{"compound": "monoclinic ClKO₃", "system": "(010) surface plane, thickness t = 8.4 Å", "method": "LDA", "calculated bandgap energy [eV]": 4.78, "measured": "bulk ClKO3 (P21/m): band gap 8.0 eV (reflection and photoemission yield spectra)"}
{"compound": "3R-NbS₂", "system": "nanosheet, 3-layer stack", "method": "SCAN", "calculated bandgap energy [eV]": 0.00, "measured": "bulk NbS2 (phase not stated): band gap 0 eV (a metal, no gap)"}
{"compound": "Br₆FeRu", "space_group": "R3", "system": "nanosheet, 2-layer stack", "method": "rev-vdW-DF2", "calculated bandgap energy [eV]": 0.00}
{"compound": "δ-I₃PbRb", "system": "(010) surface plane, thickness t = 7.1 Å", "method": "PBEsol", "calculated bandgap energy [eV]": 2.72}
{"compound": "C₂La₂Li₆SSe", "space_group": "Cm", "method": "AM05", "calculated bandgap energy [eV]": 1.67}
{"compound": "MoSe₃TeW", "space_group": "C2/m", "method": "r2SCAN+D3(BJ)", "calculated bandgap energy [eV]": 0.82}
{"compound": "SSe₃Yb₄", "space_group": "Pm3̄m", "method": "HSEsol", "calculated bandgap energy [eV]": 0.79}
{"compound": "cuprite (Cu₂O)", "system": "(111) surface plane, thickness t = 9.8 Å", "method": "HSEsol", "calculated bandgap energy [eV]": 1.92, "measured": "bulk Cu2O (Pn-3m): band gap 2.17 eV (300 K, direct)"}
{"compound": "Cd₃Te₄Zn", "space_group": "P4̄3m", "method": "PBEsol+U", "calculated bandgap energy [eV]": 0.76}
{"compound": "PdSe", "space_group": "P42/mmc", "method": "PBEsol", "calculated bandgap energy [eV]": 0.00, "measured": "PdSe (P42/m): band gap 0.2 eV (thermal gap)"}
{"compound": "cubic InP", "space_group": "F4̄3m", "method": "WC", "calculated bandgap energy [eV]": 0.31, "measured": "band gap 1.34 eV (zinc blende, 300 K)"}
{"compound": "chalcopyrite-type Sb₂SnZn", "method": "HSEsol", "calculated bandgap energy [eV]": 0.66, "measured": "band gap 0.4 eV (chalcopyrite, 298 K)"}
{"compound": "beta-Ga2O3", "space_group": "C2/m", "system": "(100) surface, 17.9 Å film", "method": "HSE06@PBE", "calculated bandgap energy [eV]": 3.98, "measured": "bulk Ga2O3 (β, C2/m): optical gap 4.7 eV (single crystal, (100) face, UV transmission)"}
{"compound": "HfSe₆Sn₂", "space_group": "C2/m", "system": "nanosheet, 2-layer stack", "method": "r2SCAN+rVV10", "calculated bandgap energy [eV]": 0.55}
{"compound": "HfSe₄V", "space_group": "P2₁/c", "method": "PBE", "calculated bandgap energy [eV]": 0.00}
{"compound": "HgN₂Ti", "space_group": "P3m1", "system": "(112̄0) surface plane, thickness t = 6.9 Å", "method": "HSE06", "calculated bandgap energy [eV]": 2.40}